How well do first-principles methods describe Fe2B (I4/mcm)?

Young's modulus: calculated: PBEsol 395 GPa | expt.: 284.39 GPa (293 K); 300 GPa; 284 GPa (298 K); 294.2 GPa (tetragonal)
Formation energy: calculated: PBEsol -0.375 eV/atom; MACE-MPA-0 (machine-learned potential) -0.296 eV/atom; SevenNet-0 (machine-learned potential) -0.397 eV/atom; LDA -0.429 eV/atom; PET-OMat-S (machine-learned potential) -0.307 eV/atom | expt.: -66.9 kJ/mol, or -0.231 eV per atom (formation enthalpy, at 298 K); -17 kcal/mol, or -0.246 eV/atom (formation enthalpy, 298 K); -71.13 kJ/mol, or -0.2457 eV/atom (formation enthalpy, 298 K)
Density: calculated: LDA 8.235 g/cm³; PBEsol 7.869 g/cm³ | expt.: 7.3 g/cm³ (298 K)
Volume: calculated: PBEsol 8.617 Å³/atom; SevenNet-l3i5 (machine-learned potential) 9.025 Å³/atom; SevenNet-0 (machine-learned potential) 9.021 Å³/atom; PBE 9.172 Å³/atom; LDA 8.233 Å³/atom; PET-OMat-S (machine-learned potential) 9.028 Å³/atom | expt.: 9.24 Å³/atom (diffraction)
Bulk modulus: calculated: PBEsol 246 GPa | expt.: 164 GPa
Lattice constant a: calculated: PBEsol 4.984 Å; LDA 4.944 Å | expt.: 5.11 Å (body-centered tetragonal); 5.109 Å (CuAl2 type); 5.1 Å (CuAl2 type (C16)); 5.109 Å (tetragonal I4/mcm, 0 K)